formula; symmetry; case; method; remark; result; lab value
rock-salt SiC; Fm-3m; (001) surface, 8.1 Å film; PBE; -; work function 4.68 eV; SiC (phase not stated): work function = 4.4 eV
WMoS4; Pmma; atomically thin sheet, 1L; HSE06@PBE; -; electron affinity 3.62 eV; -
wurtzite magnesium oxide; P63mc; -; PBE; -; volume 12.1 Å³/atom; MgO (Fm-3m): volume = 9.34 Å³/atom (296 K, diffraction)
MnFeGaAs; P21; -; LDA; -; net magnetic moment 0.78 μB/atom; -
C15 HfV2; Fd-3m; neutral V-on-Hf antisite, 24-atom cell, V-rich; MACE-MPA-0 (machine-learned potential); -; formation energy 0.26 eV; -
SnGeSi4; Imm2; -; HSE06@PBE; -; calculated smallest direct gap 0.910 eV; -
TiNbC2; R-3m; (10-10) surface, 4.5 Å film; r2SCAN; doubtful: it includes the strain energy of another functional's geometry; surface energy 4.12 J/m2; -
Sc2Sn2O7; Fd-3m; neutral Vac_Sc center, 44 atoms per supercell, pure elements as reference; PET-OMat-S (machine-learned potential); -; formation energy 12.36 eV; -
SiGe; P3m1; -; PBE; -; "calculated widest gap near the Fermi level 0.380 eV; calculated gap between filled and empty levels 0.380 eV"; Si0.5Ge0.5 (alloy, amorphous): optical gap = 1.43 eV (film, hydrogenated a-Si,Ge:H, about 50 at.% Ge, magnetron sputtered, Tauc plot)
Pt2Al3(10-10); P-3m1; 10.9 Å thick film; LDA; doubtful: it includes the strain energy of another functional's geometry; surface energy 2.37 J/m2; -
Mg2Ge2As3P; C2; -; PBE+D3(BJ); -; hole mass (harmonic mean over directions) 0.160 m_e; -
BeGeAs2; R3m; Si_Ge center, 1 out of 7; PBE; -; substitution energy -0.10 eV; -
Sc2Ta2Al3; Cmmm; neutral Ta_Sc center, calculated in a cell of 28 atoms; optB88-vdW; -; density of states within about 0.4 eV of the Fermi level 0.554 states/eV per atom; -
Hf2ZrCN2(010); Imm2; 4.5 Å thick film; PBEsol; -; density of states within about 0.2 eV of the Fermi level 0.391 states/eV per atom; -
CsAg3Cl4; Pm-3m; -; PBE+D3(BJ); doubtful: it includes the strain energy of another functional's geometry; energy of mixing from CsCl and AgCl in the Fm-3m structure 251.4 meV/atom; -
wurtzite cadmium oxide; P63mc; -; HSE06; -; calculated smallest direct gap 1.116 eV; CdO (rock salt, Fm-3m): smallest direct gap = 2.3 eV
CaMgAsI; Pmm2; S substituting for As, 1 in 8; PBEsol; -; "calculated widest gap near the Fermi level 0.942 eV; calculated gap between filled and empty levels 0.000 eV"; -
GaAl2As3; P3m1; neutral Vac_As center (next to 3 Al and 1 Ga), +1% biaxial strain in the (0001) plane (cubic {111}), 54-atom supercell, referenced to the pure elements; PBEsol; doubtful; formation energy 3.74 eV; -
WC-type tantalum carbide; -; -; PET-MAD-S 1.6 (machine-learned potential); -; volume 11.6 Å³/atom; TaC (Fm-3m): volume = 11.04 Å³/atom (diffraction)
WMoS3Se; P3m1; Bi_W center, 1 out of 4; PW91; doubtful: it includes the strain energy of another functional's geometry; substitution energy 5.64 eV; -
PdNiZn2; Pmmm; Cd_Pd center, 1 out of 8; r2SCAN; doubtful: it includes the strain energy of another functional's geometry; substitution energy 1.57 eV; -
1T-platinum diselenide; P-3m1; neutral Pt_Se center, in the platinum-rich limit, using a cell of 27 atoms; rev-vdW-DF2; doubtful: it includes the strain energy of another functional's geometry; formation energy 0.26 eV; -
Ir4Mn3Al; Im-3m; Ge_Mn center, 1 out of 12; PBE; doubtful: it includes the strain energy of another functional's geometry; substitution energy -0.21 eV; -
Hg2Zn3S2Se3; Cm; neutral Hg vacancy (next to 1 S and 3 Se), 30-atom cell; PBEsol; -; "mean outward shift of the defect site's first shell of neighbours -0.354 Å; largest shift of a host atom 0.425 Å"; -
NiZnSn2; P-3m1; -; PBEsol; -; density of states within about 0.2 eV of the Fermi level 0.384 states/eV per atom; -
Al3GaTe2SeS; P3m1; -; PBE+D3(BJ); -; "hole mass (harmonic mean over directions) 0.281 m_e; energy of mixing from Ga4Te2SeS and Al4Te2SeS in the P3m1 structure -21.68 meV/atom"; -
3R-WS2; R3m; sheet, 1 layer; r2SCAN+rVV10; -; electron affinity 3.83 eV; -
InAlPSb; R3m; (11-20) surface, 8.5 Å film; PET-MAD-S 1.6 (machine-learned potential); -; surface energy 0.62 J/m2; -
SnSiO4(010); Cmmm; 9.7 Å thick film; rev-vdW-DF2; -; ionization energy 7.19 eV; -
GaAlN2(11-20); P3m1; 7.9 Å thick film; PBE0@PBE; -; ionization energy 6.95 eV; -
TaNbCo6; Fm-3m; Mo_Ta center, 1 out of 4; PBEsol; -; substitution energy 0.75 eV; -
KAg2AsO4(100); I-42m; 14.7 Å thick film; r2SCAN+D4; -; electron affinity 4.55 eV; -